Computed values

Formula; Space group; System; Theory; Remark; Volume [Å³/atom]; measured
tetragonal Mn9PtFe2; P4/mmm, #123; +1.5% uniaxial strain parallel to [100]; LDA; -; 10.5; -
tetragonal Cu2SrS2; I4/mmm, #139; -; PBEsol; -; 17.1; -
orthorhombic Na2Si2O5; Ccc2, #37; biaxially strained by +1% in the (001) plane; MACE-MPA-0 (machine-learned potential); -; 14.4; unstrained Na2Si2O5 (P21/c): volume = 13.09 Å³/atom (diffraction)
Mg2ZnHgSTe3; Pmm2; +0.5% biaxial strain in the (001) plane; r²SCAN; -; 29.9; -
rutile SnO2; P42/mnm, #136; -; r²SCAN; doubtful; 12.1; volume = 11.92 Å³/atom (diffraction)
W2Mo2S7Se; Pm; -2.4% biaxial strain in the (001) plane; r2SCAN+D3(BJ); -; 17.6; -
Ga2NP; P3m1; -; PBE; -; 16.1; -
rhombohedral GaAl3Pd4; R3, #146; -; PBE; -; 14.9; -
tetragonal TiHfO4; P-4m2, #115; -; PBE; -; 10.8; -
rhombohedral Sn2NiPtTi2; R3m, #160; -; PBE; -; 18.9; -
orthorhombic Ru2SrBaO6; Imm2, #44; at 10 GPa; MACE-MPA-0 (machine-learned potential); -; 12.3; -
orthorhombic LiHS; Pmc21, #26; -2% uniaxial strain parallel to [010]; MACE-MPA-0 (machine-learned potential); -; 15.8; unstrained LiHS (Pmc21): volume = 15.81 Å³/atom (diffraction)
orthorhombic Cu3AsP2Cl2; Fmm2, #42; at 4.5 GPa; PET-OMAD-S (machine-learned potential); -; 17.6; -
trigonal Ga4Li4SSe7; P3m1, #156; -; r2SCAN+D3(BJ); -; 22.7; -
ZnS; P3m1; -; PBE; -; 20.2; ZnS (P63mc): volume = 19.81 Å³/atom (diffraction)
tetragonal ScPO4; I-4, #82; -; r²SCAN; -; 21.7; ScPO4 (I41/amd): volume = 10.50 Å³/atom (diffraction)
orthorhombic NbCu3Se2S2; Cmm2, #35; biaxially strained by -0.5% in the (001) plane; r²SCAN; -; 21.5; -
orthorhombic MgSiP2; Pna21, #33; -; PBE; -; 21.3; MgSiP2 (I-42d): volume = 20.65 Å³/atom (diffraction)
hexagonal Mo2WN3; P63/mmc, #194; at 2.5 GPa; r²SCAN; -; 10.0; -
tetragonal NaPbO2; P4/mmm, #123; -; PBE; -; 14.7; -
face-centered cubic Ru; -; -; PBE; -; 13.8; Ru (P63/mmc): volume = 13.57 Å³/atom (diffraction)
NiAs-type SnCu; P63/mmc; -3% uniaxial strain along [0001]; r2SCAN+SOC; -; 18.3; unstrained SnCu (P63/mmc): volume = 19.33 Å³/atom (diffraction)
diamond-cubic Ge; Fd-3m, #227; -; AM05; -; 22.9; volume = 22.63 Å³/atom (298 K, diffraction)
cubic BiNiSrBaO6; F-43m, #216; -; PBEsol; -; 13.2; -